Simulation summary

According to PBEsol, Zr substituting for Ti (site 3 of 3) in Ti3Ta5C4 (space group P3m1) (16.7% Zr) has a density of states N(E) averaged over approximately EF ± 0.4 eV of 0.624 states/eV per atom.
At the LDA level, Al_Si in LuLaSi2O7 (space group No. 5) (25% Al) shows a net spin magnetisation per cell of 0.905 μB and a maximum site-projected spin moment of 0.135 μB.
At the LDA level, the (010) surface of Al3InAs4 (space group No. 8) (10.2 Å film) shows an ionization energy of 5.31 eV.
According to PET-MAD-S 1.6+D3(BJ) (machine-learned potential), Al3In2As5 (space group No. 160) has an elastic tensor component C44 of 29.23 GPa, a polycrystalline Poisson's ratio ν (Hill average) of 0.282 and a theoretical Vickers hardness (Hv, empirical model) of 4.986 GPa.
At the rev-vdW-DF2 level, a sheet of VGe2As (space group R3m) (1 layer) shows a nearest-neighbor distance averaged over all atoms of 2.493 Å, a geometric thickness (center to center of the outermost atoms) of 4.153 Å and an a-axis lattice constant of 3.664 Å.
At the PBE level, alpha-caesium lead iodide shows a V/N of 52.6 Å^3/atom. In experiments on CsPbI3 (Pnma), the volume is 44.51 Å³/atom (295 K, diffraction).
At the r2SCAN level, Cu_Ni in rammelsbergite (nickel diarsenide) (1 in 8) (remark: doubtful: the k-mesh, or the interpolation on it, may be too coarse) shows an a-axis lattice constant of 4.729 Å and a c-axis lattice parameter of 3.604 Å.
According to LDA, ScCu2InO4 (space group P-3m1) has an incompressibility of 154 GPa.
At the MACE-MPA-0 (machine-learned potential) level, indium monoantimonide-I shows a V/N of 36.1 Å^3/atom. In the lab, it shows a volume of 33.98 Å³/atom (diffraction).
According to LDA, the (110) surface of TaTiGe2Si2 (space group No. 22) (6.3 Å film) has a work function of 4.78 eV.
According to PBEsol, the (0001) surface of germanium (space group No. 194) (12.0 Å film) has a work function of 4.12 eV. Measurements on Ge (Fd-3m) find a work function of 4.62 eV (photoelectric threshold).
At the PET-OMAD-S (machine-learned potential) level, the (111) surface of vacancy-ordered double perovskite rubidium hexachloropalladate(IV) (space group No. 225) (5.7 Å film) shows a surface formation energy of 0.07 J m-2.
According to LDA, Cd3Hg3S3Te2Se (space group P31m) (remark: doubtful: it includes the strain energy of another functional's geometry) has a formation enthalpy of -0.33 eV per atom.
At the PBE level, GaAlFe2F10 (space group No. 12) shows a formation enthalpy of -2.55 eV per atom.
At the r²SCAN+D3(BJ) level, an ultrathin sheet of BiSbSeTe2 (space group No. 10) (1 layer) (remark: doubtful) shows a mh* (harmonic average over directions) of 0.280 m_0.
According to WC, MoHfSi (space group No. 62) has a density of states N(E) averaged over approximately EF ± 0.4 eV of 0.435 states/eV per atom.
At the Stillinger-Weber (force field) level, Cd4Hg2Se5S (space group P3m1) shows an incompressibility of 54 GPa.
At the PBE level, Ni_Ga in AlGa2As3 (space group No. 119) (1 in 10) shows an energy of substitution of 1.75 eV.
At the LDA level, AuMg5 (space group No. 155) (remark: doubtful: it includes the strain energy of another functional's geometry) shows a formation enthalpy of -0.21 eV per atom.
According to LDA, Zn4SO3 (space group No. 215) has a highest zone-center phonon frequency of the computed cell of 498.3 1/cm.
According to HSE03, the (110) surface of 3C-aluminium nitride (9.3 Å film) has a calculated energy gap of 3.54 eV. In the lab, bulk AlN (zinc blende, F-43m) shows a band gap of 5.34 eV (indirect).
At the PET-OMAD-S (machine-learned potential) level, the (10-10) surface of NbCrGe (space group P-62m) (11.6 Å film) shows a surface formation energy of 2.60 J m-2.
At the r2SCAN level, the (110) surface of chalcopyrite SnBeAs2 (4.0 Å film) shows a calculated min. direct gap of 1.444 eV.
According to vdW-DF-C09, Sn substituting for As in InAlAs2 (space group P-3m1) (5.56% Sn) has a density of states N(E) averaged over approximately EF ± 0.4 eV of 0.373 states/eV per atom.